Simulation summary

paraelectric SbSI (Pnma) by an optimally tuned hybrid with spin-orbit coupling => calculated electronic band gap 2.28 eV [lab value: band gap = 1.89 eV (paraelectric orthorhombic Pnma, single crystal, 300 K, optical absorption spectroscopy)]
RbLi4Br5 (Cc) by r²SCAN+rVV10 => cell volume per atom 27.9 Å3/atom
cubic KF3 (No. 204) by DFT (PBE) => cell volume per atom 22.0 Å3/atom
tetragonal Ag5Mg4Gd (No. 83) by DFT (r2SCAN) => cell volume per atom 19.4 Å3/atom